Relaxed structures from a DFT study of Re on Ca's site in CaF2 (Fm-3m)

They can include metastable forms and reference structures, such as a clean host or a free molecule. Learned potentials proposed many of the starting structures, and made any amorphous part.

A periodic cell (Ca19F40Re, charge -2, atomic moments summing to 2.8 μB), relaxed in r2SCAN with forces of up to 0.14 eV/Å left:
60
Lattice="-2.7192 5.4383 8.1575 8.1575 5.4383 2.7192 -8.1575 5.4383 -2.7192" pbc="T T T"
F -6.674 6.736 -1.534
Ca -2.77 8.149 -0.067
Ca -5.431 5.401 -0.005
Ca -2.635 2.65 0.12
Re -0.23 11.134 0.885
F -1.654 9.726 1.143
F -4.117 4.089 1.294
F -1.299 4.275 1.294
F -4.064 6.749 1.32
F -6.757 6.818 1.314
F -4.172 9.421 1.318
F 1.327 3.957 1.354
F 1.319 6.695 1.414
F 4.027 6.756 1.381
F -1.361 6.977 1.354
F 1.593 9.271 1.557
Ca -0.19 2.694 2.748
Ca -2.707 5.399 2.691
Ca 2.655 5.357 2.714
Ca -5.43 8.155 2.696
Ca 0.039 8.158 2.769
Ca -2.679 11.061 2.808
F 3.968 6.626 4.028
F -4.062 6.816 3.995
F -1.362 6.793 4.016
F -4.044 9.547 4.047
F -1.362 9.503 4.048
F 1.29 4.058 4.096
F -1.354 4.169 4.14
F 1.341 6.799 4.117
F -9.393 9.447 4.08
F -6.724 9.499 4.096
F 1.393 9.498 4.17
F -4.097 12.241 4.213
F -1.309 12.223 4.344
F 5.678 7.905 5.187
Ca -2.718 8.137 5.428
Ca 2.853 8.124 5.436
Ca 0.06 10.861 5.436
Ca -0.011 5.441 5.5
Ca -5.399 10.843 5.473
Ca -2.694 13.674 5.486
F -4.22 6.934 6.628
F -1.233 6.947 6.643
F 1.44 6.774 6.804
F -6.68 9.491 6.811
F -4.001 9.53 6.793
F 1.414 9.498 6.798
F -1.312 9.579 6.774
F 4.073 9.583 6.774
F -6.805 12.216 6.771
F -4.062 12.199 6.837
F 1.393 12.223 6.783
F -1.308 12.235 6.894
Ca 0.025 8.161 8.073
Ca -2.679 10.897 8.135
Ca 2.746 10.885 8.181
Ca 0.049 13.588 8.179
F 3.936 9.394 9.389
F 1.287 9.514 9.48

A periodic cell (Ca38F78Re, atomic moments summing to 2.8 μB), relaxed in r2SCAN:
117
Lattice="-8.1575 5.4383 8.1575 -8.1575 -8.1575 5.4383 8.1575 5.4383 8.1575" pbc="T T T"
Re 0 0 -0.001
F -1.528 -1.527 1.484
Ca -2.722 -0.041 2.731
F -1.367 1.368 4.031
F -4.063 -4.065 4.071
F -4.085 -1.355 4.09
F -1.353 -1.353 4.135
F -4.082 1.359 4.079
F 1.351 1.357 4.125
Ca -5.404 -5.399 5.434
Ca -2.718 -2.713 5.446
Ca -5.444 0.015 5.439
Ca -0.002 0 5.438
Ca -2.726 2.719 5.429
Ca 2.718 2.723 5.443
F -4.063 -4.06 6.808
F -6.796 -4.007 6.795
F -1.36 -1.357 6.836
F -6.8 -1.313 6.801
F -4.08 -1.343 6.8
F -6.804 1.429 6.795
F -4.095 1.375 6.809
F -1.371 1.362 6.779
F 1.35 1.362 6.812
F -4.144 4.078 6.787
F -1.388 4.077 6.792
F 1.332 4.082 6.798
F 4.018 4.083 6.808
F -6.631 -6.63 6.91
F -6.931 4.218 6.876
Ca -8.112 -5.432 8.162
Ca -5.434 -2.706 8.156
Ca -8.164 0.002 8.159
Ca -2.721 0.003 8.161
Ca -5.459 2.736 8.157
Ca -0.01 2.721 8.155
Ca 2.722 5.438 8.16
F -6.932 4.212 9.432
F -9.505 -4.088 9.515
F -6.787 -4.064 9.522
F -4.076 -4.078 9.515
F -9.513 -1.385 9.514
F -4.079 -1.355 9.522
F -6.793 -1.334 9.518
F -9.509 1.3 9.513
F -6.798 1.419 9.526
F -4.088 1.369 9.514
F -1.363 1.36 9.512
F 1.36 1.362 9.509
F -4.141 4.077 9.52
F -1.389 4.076 9.514
F 1.329 4.082 9.515
F 4.018 4.085 9.515
F -1.366 -1.353 9.573
Ca -2.721 -2.761 10.871
Ca -8.155 -2.716 10.877
Ca -10.868 -0.005 10.874
Ca -5.434 0.006 10.879
Ca 0.042 0.007 10.865
Ca -8.198 2.714 10.886
Ca -2.723 2.715 10.873
Ca 2.712 2.726 10.878
Ca -0.002 5.436 10.875
Ca -5.435 5.481 10.881
F -12.174 -1.364 12.237
F -9.485 -1.362 12.236
F -6.767 -1.356 12.239
F -4.015 -1.357 12.231
F -1.359 1.302 12.226
F -9.515 1.359 12.241
F -6.793 1.36 12.24
F -4.069 1.351 12.239
F 1.352 1.421 12.238
F -6.791 4.073 12.18
F -4.077 4.074 12.23
F -1.363 4.054 12.234
F 1.357 4.106 12.238
F -4.08 6.799 12.236
F -1.368 6.785 12.231
F 1.349 6.809 12.237
F -1.225 -1.49 12.319
Ca -10.878 -2.717 13.592
Ca -8.146 -0.001 13.597
Ca -2.698 -0.017 13.596
Ca -5.436 2.717 13.591
Ca 0.009 2.719 13.593
Ca -2.722 5.428 13.595
Ca -0.045 8.154 13.59
F -1.525 9.351 14.841
F -1.224 -1.496 14.876
F -12.174 -1.362 14.944
F -4.062 1.346 14.943
F -9.506 1.359 14.94
F -6.797 4.078 14.916
F -4.092 6.781 14.943
F -9.488 -1.361 14.954
F -6.769 -1.357 14.959
F -4.014 -1.358 14.965
F -1.352 1.292 14.956
F -6.786 1.359 14.974
F -1.356 4.034 14.95
F -4.076 4.064 14.951
F -1.36 6.728 14.957
Ca -10.874 -0.002 16.309
Ca -5.43 0.002 16.322
Ca -8.154 2.721 16.314
Ca -2.712 2.705 16.313
Ca -5.438 5.433 16.305
Ca -2.751 8.121 16.316
F -9.508 1.363 17.626
F -6.803 4.074 17.617
F -6.79 1.353 17.721
F -4.074 1.362 17.672
F -4.071 4.076 17.662
F -4.093 6.786 17.679
Ca -5.433 2.763 19.02
F -6.628 4.249 20.268

A periodic cell (Ca38F78Re, charge -4, atomic moments summing to 2.8 μB), relaxed in r2SCAN:
117
Lattice="-8.1575 5.4383 8.1575 -8.1575 -8.1575 5.4383 8.1575 5.4383 8.1575" pbc="T T T"
F -1.56 -1.549 1.579
Ca -2.704 -0.004 2.701
F -4.074 -4.065 4.074
F -4.083 -1.355 4.098
F -1.337 -1.351 4.142
F -4.051 1.338 4.06
F -1.367 1.365 4.15
F 1.378 1.361 4.146
Ca -5.436 -5.473 5.449
Ca -2.719 -2.707 5.415
Ca 0.004 0.029 5.442
Ca -5.444 0.064 5.439
Ca -2.831 2.74 5.473
Ca 2.817 2.738 5.475
F -5.736 2.953 5.676
F -6.796 -4.088 6.798
F -4.055 -4.075 6.788
F -6.781 -1.457 6.795
F -4.079 -1.373 6.799
F -1.377 -1.323 6.777
F -6.838 1.095 6.849
F -4.027 1.297 6.841
F -1.352 1.374 6.83
F 1.369 1.377 6.831
F -1.343 4.069 6.803
F 1.346 4.072 6.803
F -6.674 -6.72 6.913
F -3.986 4.166 6.888
F 3.994 4.154 6.89
Ca -5.623 2.748 7.999
Ca -8.153 -5.504 8.136
Ca -5.42 -2.748 8.152
Ca -8.152 -0.093 8.196
Ca -2.729 -0.004 8.192
Ca 0.003 2.714 8.158
F -1.335 -1.316 9.447
F -9.519 -4.119 9.525
F -6.798 -4.119 9.526
F -4.122 -4.064 9.481
F -9.523 -1.447 9.535
F -6.775 -1.448 9.535
F -4.056 -1.383 9.522
F -9.507 1.235 9.527
F -6.794 1.23 9.527
F -4.079 1.369 9.521
F -1.352 1.383 9.527
F 1.367 1.374 9.52
F -3.987 4.122 9.549
F -1.331 4.079 9.505
F 1.342 4.077 9.509
F 4.005 4.123 9.547
F -6.574 3.881 9.745
Ca -8.15 2.704 10.802
Ca -2.532 -2.855 10.925
Ca -8.155 -2.777 10.875
Ca -10.902 -0.021 10.864
Ca -5.397 -0.021 10.86
Ca 0.007 -0.046 10.891
Ca -2.732 2.726 10.865
Ca 2.744 2.729 10.866
Ca -5.437 5.434 10.861
Ca 0.002 5.421 10.855
F -1.524 -1.154 12.101
F -1.342 6.725 12.146
F 1.348 6.709 12.137
F -9.479 -1.366 12.216
F -6.817 -1.365 12.216
F -9.524 1.357 12.198
F -6.778 1.354 12.197
F -4.071 1.368 12.235
F -1.354 1.429 12.242
F 1.366 1.43 12.24
F -1.358 4.084 12.228
F 1.368 4.082 12.228
F -4.09 6.782 12.232
F -12.161 -1.333 12.272
F -4.133 -1.345 12.262
F -6.81 4.088 12.305
F -4.064 4.08 12.254
Ca -10.864 -2.687 13.614
Ca -5.439 -2.692 13.614
Ca -8.151 0.021 13.558
Ca -2.71 -0.031 13.611
Ca -5.428 2.728 13.573
Ca 0.009 2.708 13.591
Ca -2.702 5.489 13.595
Ca 0.017 8.145 13.6
F -2.326 8.459 13.89
F -9.512 1.374 14.837
F -6.79 1.379 14.848
F -9.484 -1.336 14.932
F -6.82 -1.336 14.928
F -4.088 1.368 14.943
F -1.363 3.978 14.946
F -6.769 4.122 14.933
F -12.17 -1.335 14.983
F -4.139 -1.334 14.978
F -1.346 1.351 14.959
F -4.069 4.073 14.952
F -1.321 6.525 15.014
F -4.11 6.749 14.989
F -1.473 -1.281 15.068
Re 0.043 10.203 15.658
Ca -8.152 2.776 16.244
Ca -2.525 8.181 16.171
Ca -2.726 2.695 16.304
Ca -5.408 5.437 16.348
Ca -10.852 0.012 16.37
Ca -5.452 0.013 16.381
F -6.855 1.413 17.421
F -9.51 1.465 17.401
F -4.035 1.393 17.626
F -6.795 4.103 17.6
F -4.075 4.072 17.669
F -4.06 6.817 17.68
Ca -5.633 2.556 19.087
F -6.61 4.292 20.242

A periodic cell (Ca38F78Re, charge -4, atomic moments summing to 2.8 μB), relaxed in r2SCAN:
117
Lattice="-8.1575 5.4383 8.1575 -8.1575 -8.1575 5.4383 8.1575 5.4383 8.1575" pbc="T T T"
F -1.476 -1.475 1.481
Ca -2.702 0 2.713
F -3.976 -3.974 4.094
F -1.354 -1.377 4.116
F -4.09 -1.324 4.098
F -4.097 1.374 4.079
F -1.389 1.31 4.168
F 1.279 1.269 4.164
Re -7.487 -7.496 5.425
Ca -5.432 -5.431 5.43
Ca -2.694 -2.687 5.434
Ca -2.705 2.713 5.414
Ca 2.69 2.672 5.369
Ca -5.437 0.03 5.456
Ca -0.007 -0.02 5.46
F -6.64 3.89 6.613
F -3.985 -3.983 6.779
F -6.865 -3.823 6.773
F -1.367 -1.362 6.804
F -6.789 -1.274 6.806
F -4.073 -1.329 6.805
F -6.809 1.332 6.807
F -1.365 1.346 6.845
F 1.364 1.334 6.836
F -4.062 1.357 6.801
F -1.308 4.037 6.785
F -3.979 4.058 6.786
F 1.349 4.051 6.812
F 4.02 4.058 6.793
F -5.693 -5.714 7.795
Ca -8 -5.488 7.968
Ca -5.435 -2.788 8.145
Ca -5.429 2.773 8.142
Ca -8.154 -0.003 8.164
Ca -2.707 -0.009 8.194
Ca 0.006 2.687 8.178
Ca -2.64 5.386 8.154
Ca 2.714 5.422 8.158
F -9.504 -4.105 9.496
F -4.067 -4.068 9.543
F -9.504 -1.384 9.528
F -6.792 -1.394 9.509
F -4.097 -1.371 9.506
F -1.39 -1.391 9.456
F -9.511 1.303 9.51
F -6.793 1.271 9.506
F -4.081 1.337 9.514
F -1.368 1.346 9.546
F 1.33 1.411 9.491
F -3.978 4.031 9.495
F -1.302 4.059 9.536
F 1.354 4.092 9.531
F 4.035 4.084 9.52
F -6.817 -4.056 9.567
F -6.632 3.855 9.686
Ca -5.476 5.58 10.681
Ca -8.156 2.732 10.848
Ca -8.154 -2.746 10.859
Ca -2.696 -2.724 10.887
Ca -10.932 0.003 10.887
Ca -5.434 -0.019 10.864
Ca -2.723 2.715 10.878
Ca 2.726 2.669 10.895
Ca 0.019 5.471 10.885
Ca 0.157 -0.039 11.086
F -1.572 -1.199 12.062
F -9.416 -1.376 12.225
F -6.79 -1.38 12.225
F -4.146 -1.377 12.237
F -9.487 1.345 12.228
F -6.781 1.336 12.214
F -4.091 1.353 12.229
F -1.383 1.46 12.245
F -4.085 4.074 12.221
F -1.379 4.14 12.227
F 1.364 4.191 12.237
F -1.358 6.808 12.232
F 1.362 6.833 12.239
F -11.973 -1.404 12.295
F 1.308 1.63 12.284
F -6.834 4.049 12.294
F -4.04 6.763 12.293
Ca -8.141 -0.001 13.575
Ca -2.672 0 13.597
Ca -5.446 2.748 13.565
Ca -0.041 2.798 13.603
Ca -2.749 5.447 13.606
Ca -0.009 8.202 13.6
F -1.472 9.418 14.833
F -11.96 -1.451 14.939
F -4.151 -1.36 14.946
F -9.501 1.345 14.916
F -6.793 1.363 14.908
F -4.094 1.375 14.943
F -1.388 1.447 14.945
F -9.41 -1.355 14.952
F -6.785 -1.345 14.95
F -6.799 4.068 14.973
F -4.097 4.074 14.956
F -1.389 4.12 14.978
F -4.099 6.78 14.979
F -1.36 6.768 14.957
F -1.572 -1.201 15.143
Ca -10.942 -0.009 16.301
Ca -5.436 0.032 16.323
Ca -8.179 2.693 16.309
Ca -2.717 2.691 16.326
Ca -2.689 8.194 16.306
Ca -5.464 5.403 16.439
F -9.542 1.344 17.607
F -6.826 1.344 17.592
F -6.9 3.993 17.614
F -4.018 4.039 17.635
F -4.08 1.358 17.683
F -4.047 6.828 17.653
Ca -5.474 2.884 19.23
F -5.672 5.202 19.35

A periodic cell (Ca19F40Re, charge +4, net moment 1 μB), relaxed in HSE06 with forces of up to 0.31 eV/Å left:
60
Lattice="-2.7192 5.4383 8.1575 8.1575 5.4383 2.7192 -8.1575 5.4383 -2.7192" pbc="T T T"
F -6.75 6.149 -1.615
F -4.298 4.068 -1.297
F -4.207 6.835 -1.287
Ca -2.812 2.851 0.035
Ca 0.001 5.441 0.001
Ca -2.786 8.033 0.035
Ca -5.322 5.452 0.189
F -1.524 10.22 0.942
F -0.746 1.518 0.974
F 0.638 9.405 1.038
F -6.807 6.835 1.21
F 1.434 3.97 1.345
F 1.437 6.776 1.356
F -1.346 6.91 1.447
F -4.009 9.455 1.359
F -4.047 4.094 1.491
F -1.359 4.118 1.461
F -4.037 6.764 1.492
Ca 2.867 5.421 2.678
Ca -5.437 8.149 2.72
Ca 0.017 2.886 2.83
Ca -2.915 10.852 2.791
Ca -2.69 5.449 2.878
Ca 0.057 7.967 2.858
F -1.401 9.485 3.847
F -1.428 12.231 3.847
F 1.367 9.49 3.93
F 1.464 4.107 4.053
F 1.511 6.754 4.081
F 4.245 6.814 4.058
F -6.864 9.455 4.081
F -4.181 9.546 4.106
F -4.227 12.192 4.078
F -4.067 6.835 4.229
F -1.316 4.046 4.312
F -1.289 6.793 4.312
F -9.35 10.221 4.498
Ca -2.735 8.322 5.33
Ca -0.027 10.888 5.282
Ca -2.774 13.408 5.302
Ca 0.196 5.414 5.369
Ca 2.72 8.163 5.439
Ca -5.585 10.859 5.481
F 1.331 9.533 6.668
F -1.359 9.558 6.697
F 1.32 12.202 6.668
F -1.371 12.348 6.712
F 1.195 6.814 6.82
F -4.151 9.409 6.813
F -4.154 12.213 6.802
F 4.073 9.489 6.947
F -4.127 6.151 7.057
F -3.357 14.844 7.119
F -1.971 6.96 7.188
Ca 2.607 10.89 7.971
Ca 0.095 8.289 8.122
Ca 0.069 13.472 8.123
Re -2.718 5.463 8.153
F 1.488 12.274 9.445
F 1.58 9.507 9.456

A periodic cell (Ca19F40Re, charge +3, net moment 2 μB), relaxed in HSE06 with forces of up to 0.25 eV/Å left:
60
Lattice="-2.7192 5.4383 8.1575 8.1575 5.4383 2.7192 -8.1575 5.4383 -2.7192" pbc="T T T"
F -7 6.598 -1.556
F -4.206 4.068 -1.326
F -4.204 6.811 -1.326
Ca -2.783 2.813 0.026
Ca 0.001 5.44 0
Ca -2.783 8.066 0.026
Re -0.003 10.877 0.004
Ca -5.388 5.439 0.098
F -1.172 9.72 1.149
F 1.146 9.712 1.168
F -6.803 6.816 1.262
F -1.348 4.037 1.412
F 1.412 4.033 1.35
F -4.069 4.098 1.429
F -4.069 6.78 1.429
F -1.348 6.845 1.412
F 1.412 6.843 1.351
F -3.983 9.5 1.355
Ca 2.8 5.439 2.705
Ca -5.437 8.158 2.719
Ca 0.024 2.813 2.785
Ca -2.704 5.439 2.798
Ca 0.026 8.066 2.785
Ca -2.814 10.877 2.768
F 6.999 6.608 3.872
F -1.391 9.506 3.952
F 1.355 9.5 3.983
F -1.392 12.249 3.953
F 1.429 4.098 4.07
F 1.43 6.78 4.07
F 4.178 6.816 4.073
F -6.893 9.5 4.085
F -4.146 9.536 4.088
F -4.148 12.218 4.088
F -1.326 4.067 4.208
F -4.071 6.816 4.178
F -1.325 6.81 4.207
F -9.704 9.721 4.292
Ca 0.099 5.438 5.389
Ca 2.72 8.159 5.439
Ca -2.742 8.252 5.373
Ca -0.014 10.878 5.36
Ca -2.744 13.502 5.373
Ca -5.516 10.878 5.454
F -1.369 9.473 6.747
F 1.352 9.536 6.729
F 1.352 12.218 6.729
F -1.369 12.284 6.747
F 1.261 6.815 6.805
F -4.13 9.471 6.809
F -4.13 12.281 6.809
F 4.086 9.5 6.895
F -3.872 6.598 6.993
F -1.558 6.604 7.007
Ca 0.067 8.253 8.134
Ca 2.67 10.877 8.061
Ca 0.066 13.502 8.133
F 1.489 9.506 9.485
F 1.488 12.25 9.484
F 4.296 9.712 9.708

A periodic cell (Ca19F40Re, charge +2, net moment 1 μB), relaxed in HSE06:
60
Lattice="-2.7192 5.4383 8.1575 8.1575 5.4383 2.7192 -8.1575 5.4383 -2.7192" pbc="T T T"
F -6.953 6.634 -1.528
F -4.16 4.068 -1.334
F -4.161 6.81 -1.334
Re 0.001 0.001 0
Ca -2.746 2.762 0.017
Ca -5.416 5.439 0.048
Ca 0.001 5.439 0.001
Ca -2.746 8.116 0.017
F -1.206 9.682 1.188
F 1.205 9.682 1.191
F -6.796 6.813 1.286
F -1.352 4.046 1.4
F 1.397 4.045 1.354
F -4.068 4.091 1.401
F -4.067 6.787 1.401
F -1.352 6.833 1.4
F 1.397 6.833 1.354
F -4.008 9.504 1.363
Ca 0.017 2.757 2.744
Ca 2.777 5.439 2.713
Ca 0.017 8.121 2.744
Ca -5.437 8.157 2.72
Ca -2.764 10.877 2.742
Ca -2.713 5.439 2.781
F 6.952 6.634 3.908
F -1.385 9.505 3.995
F 1.362 9.504 4.005
F -1.385 12.25 3.995
F 1.399 4.091 4.068
F 1.4 6.788 4.068
F 4.15 6.812 4.082
F -6.867 9.504 4.077
F -4.117 9.529 4.091
F -4.117 12.226 4.091
F -1.333 4.067 4.163
F -4.079 6.813 4.154
F -1.333 6.811 4.163
F -9.669 9.682 4.251
Ca 0.047 5.439 5.417
Ca -2.734 8.195 5.415
Ca 2.72 8.16 5.439
Ca -5.495 10.877 5.446
Ca -0.004 10.877 5.378
Ca -2.734 13.559 5.415
F 1.291 6.812 6.796
F -4.114 9.483 6.805
F -1.365 9.484 6.759
F 1.35 9.53 6.758
F 1.35 12.225 6.758
F -4.114 12.271 6.805
F -1.365 12.271 6.759
F 4.078 9.504 6.873
F -3.922 6.634 6.968
F -1.512 6.635 6.97
Ca 0.029 8.2 8.142
Ca 2.699 10.877 8.111
Ca 0.029 13.555 8.141
F 1.443 9.506 9.493
F 1.443 12.249 9.492
F 4.236 9.682 9.687

A periodic cell (Ca19F40Re, charge +1), relaxed in HSE06:
60
Lattice="-2.7192 5.4383 8.1575 8.1575 5.4383 2.7192 -8.1575 5.4383 -2.7192" pbc="T T T"
F -6.912 6.685 -1.491
F -4.125 4.069 -1.358
F -4.125 6.807 -1.358
Ca -2.719 2.722 -0.003
Ca -5.436 5.438 -0.007
Ca -2.72 8.153 -0.003
F -1.241 9.629 1.232
F 1.246 9.629 1.229
F 1.383 4.055 1.342
F -6.792 6.804 1.298
F 1.384 6.821 1.342
F -4.071 4.083 1.366
F -1.354 4.055 1.37
F -4.071 6.793 1.366
F -1.354 6.821 1.37
F -4.03 9.51 1.352
Ca 0.011 2.722 2.707
Ca -2.72 5.438 2.739
Ca 2.753 5.437 2.707
Ca -5.438 8.157 2.706
Ca 0.01 8.154 2.707
Ca -2.725 10.876 2.709
F 6.916 6.685 3.952
F -1.373 9.507 4.019
F 1.365 9.51 4.018
F -1.374 12.246 4.018
F -1.345 4.069 4.112
F 1.379 4.083 4.058
F -4.084 6.804 4.114
F -1.345 6.807 4.112
F 1.379 6.793 4.058
F 4.127 6.804 4.071
F -6.846 9.51 4.06
F -4.098 9.521 4.073
F -4.098 12.232 4.074
F -9.634 9.628 4.179
Ca 0.006 5.438 5.423
Ca -2.728 8.161 5.425
Ca 2.719 8.157 5.426
Ca -5.471 10.876 5.424
Ca 0.001 10.877 5.392
Ca -2.728 13.592 5.425
F 1.312 6.804 6.78
F -4.102 9.493 6.79
F -1.364 9.493 6.761
F 1.352 9.521 6.765
F 4.074 9.51 6.833
F 1.352 12.232 6.765
F -4.102 12.259 6.789
F -1.364 12.259 6.761
F -3.965 6.686 6.903
F -1.477 6.686 6.899
Re -2.718 5.438 8.141
Ca 0.001 8.161 8.135
Ca -2.719 10.876 8.144
Ca 2.717 10.877 8.138
Ca 0.001 13.592 8.134
F 1.407 9.507 9.489
F 1.406 12.246 9.49
F 4.193 9.628 9.622

A periodic cell (Ca19F40Re, net moment 3 μB), relaxed in HSE06:
60
Lattice="-2.7192 5.4383 8.1575 8.1575 5.4383 2.7192 -8.1575 5.4383 -2.7192" pbc="T T T"
F -4.076 4.112 -1.357
F -4.076 6.766 -1.357
F -6.717 6.926 -1.23
Ca -2.826 2.829 -0.003
Ca -5.532 5.439 -0.027
Ca -2.826 8.049 -0.003
F -1.384 4.068 1.339
F -1.384 6.809 1.339
F -4.114 4.097 1.381
F 1.371 4.129 1.356
F 1.37 6.748 1.355
F -6.819 6.807 1.425
F -4.115 6.78 1.381
F -4.049 9.482 1.395
F -1.278 9.471 1.38
F 1.44 9.39 1.489
Ca 0.089 2.778 2.744
Ca -2.73 5.439 2.728
Ca 2.777 5.439 2.713
Re 7.09 5.439 2.714
Ca 0.089 8.1 2.744
Ca -5.459 8.154 2.749
Ca -2.807 10.877 2.789
F -9.416 9.401 3.935
F -1.353 4.086 4.014
F -1.353 6.791 4.014
F -1.361 9.524 4.023
F -1.361 12.23 4.023
F 1.406 4.095 4.09
F -4.102 6.796 4.115
F 1.406 6.782 4.09
F 4.108 6.834 4.114
F 6.879 6.845 4.099
F -6.755 9.521 4.097
F -4.068 9.518 4.093
F 1.338 9.509 4.144
F -4.068 12.237 4.093
Ca -2.638 8.177 5.399
Ca -5.445 10.877 5.446
Ca -0.023 10.877 5.432
Ca -2.638 13.577 5.399
Ca -0.02 5.439 5.478
Ca 2.699 8.162 5.468
F -1.258 6.915 6.654
F -4.005 6.838 6.766
F 1.402 6.795 6.816
F -4.091 9.495 6.792
F 1.321 9.515 6.803
F 4.056 9.52 6.834
F -1.384 9.554 6.78
F -1.384 12.2 6.78
F 1.32 12.239 6.803
F -4.091 12.259 6.792
Ca -0.067 8.1 8.148
Ca 2.598 10.877 8.08
Ca -0.067 13.654 8.148
Ca -2.724 10.877 8.151
F 1.374 9.478 9.496
F 4.152 9.478 9.486
F 1.375 12.277 9.496

A periodic cell (Ca19F40Re, charge -1, net moment 2 μB), relaxed in HSE06:
60
Lattice="-2.7192 5.4383 8.1575 8.1575 5.4383 2.7192 -8.1575 5.4383 -2.7192" pbc="T T T"
F -6.668 6.946 -1.2
Ca -2.807 2.807 -0.01
Ca -5.509 5.439 -0.028
Ca -2.807 8.07 -0.01
F -1.399 4.116 1.335
F -1.4 6.761 1.335
F -1.309 9.32 1.347
F -4.116 4.1 1.381
F 1.344 4.132 1.353
F 1.344 6.746 1.353
F -6.812 6.803 1.437
F -4.116 6.777 1.382
F -4.113 9.458 1.393
F 1.49 9.369 1.52
Ca 0.071 2.766 2.726
Ca -2.738 5.439 2.729
Ca 2.776 5.439 2.717
Ca 0.071 8.111 2.726
Ca -2.734 10.877 2.656
Re 6.945 5.439 2.752
Ca -5.454 8.145 2.759
F -9.373 9.381 3.914
F -1.362 4.086 4.007
F -1.362 6.792 4.007
F -1.339 9.526 4.028
F -1.339 12.228 4.028
F 1.38 4.091 4.093
F -4.094 6.79 4.126
F 1.38 6.786 4.092
F 4.045 6.858 4.112
F 6.848 6.996 4.065
F -6.733 9.524 4.093
F -4.037 9.517 4.063
F -4.037 12.238 4.063
F 1.345 9.513 4.156
Ca -2.647 8.172 5.415
Ca -5.403 10.877 5.424
Ca -0.007 10.877 5.447
Ca -2.648 13.582 5.415
Ca -0.021 5.439 5.467
Ca 2.704 8.171 5.478
F -1.215 6.935 6.633
F 1.424 6.792 6.812
F -4.039 6.951 6.806
F -4.075 9.535 6.777
F 1.341 9.52 6.826
F 4.063 9.526 6.845
F -6.767 9.559 6.787
F -1.371 9.557 6.785
F -6.767 12.196 6.787
F -4.075 12.22 6.777
F -1.371 12.197 6.785
F 1.341 12.234 6.826
Ca -0.06 8.101 8.15
Ca -0.06 13.653 8.149
Ca -2.734 10.877 8.151
Ca 2.641 10.877 8.202
F 4.118 9.365 9.525
F 1.303 9.452 9.492
F 1.303 12.302 9.492

A periodic cell (Ca19F40Re, charge -2, net moment 3 μB), relaxed in HSE06:
60
Lattice="-2.7192 5.4383 8.1575 8.1575 5.4383 2.7192 -8.1575 5.4383 -2.7192" pbc="T T T"
F -6.622 6.947 -1.187
Ca -2.711 2.741 -0.07
Ca -5.396 5.5 0.021
Ca 0.004 5.482 0.024
Ca -2.656 8.216 -0.039
F -0.149 8.613 0.181
Re -0.628 10.475 0.657
F -4.063 4.095 1.297
F -1.37 4.078 1.339
F -4.074 6.835 1.349
F 1.319 4.115 1.385
F 3.974 4.114 1.404
F 1.358 6.717 1.399
F -6.794 6.828 1.449
F -1.419 6.795 1.406
F 4.009 6.837 1.37
F -4.115 9.508 1.427
F 1.755 9.316 1.687
Ca 0.051 2.74 2.737
Ca -2.705 5.452 2.697
Ca 2.738 5.458 2.745
Ca -5.428 8.173 2.75
Ca 0.05 8.211 2.691
Ca -2.705 10.841 2.753
F -9.302 9.437 3.874
F -1.346 4.101 4.006
F -4.064 6.806 4.025
F 6.912 6.891 3.986
F 1.368 4.107 4.093
F -1.331 6.798 4.051
F 1.41 6.836 4.096
F 4.141 6.823 4.104
F -4.038 9.514 4.111
F -6.708 9.557 4.076
F -4.032 12.266 4.082
F -1.348 12.253 4.058
F -1.372 9.484 4.156
F 1.368 9.557 4.21
Ca 2.755 8.192 5.448
Ca -5.378 10.9 5.434
Ca 0.015 5.489 5.454
Ca -2.684 8.111 5.494
Ca -0.008 10.879 5.453
Ca -2.686 13.644 5.49
F -4.222 6.919 6.643
F -1.22 6.912 6.718
F -6.646 9.566 6.745
F 4.108 9.559 6.659
F 1.441 6.823 6.8
F -3.994 9.536 6.811
F 1.367 9.535 6.843
F -1.332 9.559 6.85
F -4.044 12.16 6.785
F -1.337 12.204 6.786
F -6.714 12.262 6.782
F 1.348 12.272 6.821
Ca -0.008 8.148 8.181
Ca 2.685 10.924 8.153
Ca -0.065 13.649 8.152
F 3.789 9.317 9.136

A periodic cell (Ca19F40Re, charge -3, net moment 4 μB), relaxed in HSE06:
60
Lattice="-2.7192 5.4383 8.1575 8.1575 5.4383 2.7192 -8.1575 5.4383 -2.7192" pbc="T T T"
F -6.651 6.931 -1.251
Ca -2.686 2.738 -0.057
Ca -5.439 5.464 -0.038
Ca -2.705 8.275 0.093
Re -0.52 10.445 0.502
F -1.283 6.742 1.199
F -4.039 4.109 1.256
F -1.349 4.156 1.31
F -4.138 6.775 1.277
F 1.346 6.76 1.304
F -4.287 9.631 1.29
F 1.329 4.106 1.375
F 3.972 4.159 1.352
F -6.769 6.879 1.421
F 1.717 9.254 1.612
F -2.524 8.396 2.498
Ca -2.68 5.556 2.629
Ca -2.625 10.725 2.642
Ca 0.02 2.735 2.716
Ca 2.666 5.528 2.685
Ca -5.32 8.209 2.711
Ca -0.122 8.25 2.675
F -9.378 9.427 3.918
F -1.371 4.092 3.99
F -4.086 6.778 4.05
F 4.051 6.849 4.022
F -6.726 9.556 4.05
F -4.016 12.271 3.995
F 1.3 4.138 4.08
F -1.302 6.719 4.066
F 1.347 6.88 4.063
F -4.091 9.586 4.145
F -1.31 12.237 4.097
F 6.711 7.045 4.161
F 1.423 9.607 4.168
F -1.252 9.566 4.286
Ca -2.672 8.132 5.382
Ca 2.775 8.196 5.389
Ca -5.36 10.947 5.422
Ca -2.68 13.61 5.379
Ca 0.002 5.467 5.455
Ca 0.069 10.925 5.461
F 4.132 9.584 6.613
F -4.157 6.911 6.656
F -1.215 6.942 6.686
F -6.649 9.592 6.718
F -3.958 12.156 6.713
F 1.447 6.823 6.776
F -3.978 9.514 6.778
F 1.415 9.533 6.82
F -1.286 12.241 6.781
F -6.703 12.293 6.768
F 1.417 12.282 6.807
F -1.274 9.57 6.863
Ca -2.672 10.877 8.109
Ca 0.014 13.644 8.119
Ca 0.014 8.159 8.163
Ca 2.739 10.891 8.175
F 3.808 9.216 9.123
F 1.324 12.296 9.482
